First-principles data

IrTiV₃Zr (R3m, rhombohedral)
functional: PET-MAD-S 1.6 (machine-learned potential)
atomic volume: 15.9 Å³/atom

AsGeSb₃SnZn₂ (P1, triclinic)
functional: PBEsol
atomic volume: 28.0 Å³/atom

C₃Hf₆N₂O (C2/m, monoclinic)
functional: PBEsol
atomic volume: 11.9 Å³/atom

PdAu4Ag4 (I4/mmm)
functional: PET-MAD-S 1.6 (machine-learned potential)
atomic volume: 17.3 Å³/atom

Ag₃Au₃In₄Pd₃Sn₂ (R3, rhombohedral)
functional: HISS
atomic volume: 20.0 Å³/atom

Ba₃Ca₂Sr₅Zn₂ (Imm2, orthorhombic)
functional: LDA
atomic volume: 38.8 Å³/atom

CaGa₄Pd₂Si₂Sr (C2, monoclinic)
functional: HISS
atomic volume: 18.7 Å³/atom

Pd3PtSn8 (Pm-3m)
functional: r2SCAN
atomic volume: 22.8 Å³/atom

Hf₂S₄Se₂Zr (Cm, monoclinic)
functional: rVV10
atomic volume: 23.9 Å³/atom

Cu₂InS₂Se (Cc, monoclinic)
functional: r2SCAN
atomic volume: 20.8 Å³/atom

AlLa₃O (Pm3̄m, cubic)
functional: PBEsol
atomic volume: 24.5 Å³/atom

Ca₃InN₃ (P6₃/m, hexagonal)
functional: PET-MAD-S 1.6 (machine-learned potential)
atomic volume: 17.2 Å³/atom

NbRu₂Zn (Immm, orthorhombic)
functional: HSE03
atomic volume: 14.4 Å³/atom

N₄TaTi₄ (I4/m, tetragonal)
functional: r2SCAN
atomic volume: 10.6 Å³/atom

HfS₈Sn₂Zr (I4̄m2, tetragonal)
functional: PBEsol
atomic volume: 23.2 Å³/atom

As₄HfNi₄TiZr (Pm, monoclinic)
functional: SevenNet-0 (machine-learned potential)
atomic volume: 15.8 Å³/atom

Mn₂O₈Ti₃ (C2/m, monoclinic)
functional: MACE-MPA-0 (machine-learned potential)
remark: not the ground state
atomic volume: 11.7 Å³/atom

2H-strontium nickelate
functional: PET-OMAD-S (machine-learned potential)
atomic volume: 11.7 Å³/atom

BaMg2Ti2O7 (Cmm2)
functional: SevenNet-l3i5 (machine-learned potential)
atomic volume: 12.0 Å³/atom

CdHg2Mg2S4Se (Imm2)
functional: r2SCAN
atomic volume: 20.3 Å³/atom

K2NiF4-type calcium orthosilicate (I4/mmm, tetragonal)
functional: PET-OMat-S (machine-learned potential)
atomic volume: 10.9 Å³/atom
experimental value: Ca2SiO4 (P21/c): volume 12.37 Å³/atom (diffraction)

Au₈Ga₂Sb (C2/m, monoclinic)
functional: PET-OMAD-S (machine-learned potential)
atomic volume: 17.6 Å³/atom

AgAl₃Ni (R3m, rhombohedral)
functional: r2SCAN
atomic volume: 14.9 Å³/atom

GeIn₂Te₆ (C2/c, monoclinic)
functional: r2SCAN
atomic volume: 40.8 Å³/atom

Al₂Pt₃ZnZr₃ (Amm2, orthorhombic)
functional: r2SCAN
atomic volume: 17.6 Å³/atom

Ca₄GeTe₅ (I4, tetragonal)
functional: HSE06
atomic volume: 31.7 Å³/atom

Y2SeSTe (Imm2)
functional: HSE12
atomic volume: 31.1 Å³/atom

AsLa₄PSb₂ (Cmmm, orthorhombic)
functional: PBEsol
atomic volume: 30.7 Å³/atom

Al3In3P2As3Sb (Pmm2)
functional: SCAN+rVV10
atomic volume: 25.3 Å³/atom

C₃NbTa₂ (Cmcm, orthorhombic)
functional: PBEsol
atomic volume: 11.0 Å³/atom

CoCrO4 (Cmcm)
functional: HSE06
atomic volume: 12.1 Å³/atom
experimental value: volume 11.92 Å³/atom (diffraction)

TiAg8 (I4/mmm)
functional: EAM (force field)
atomic volume: 17.2 Å³/atom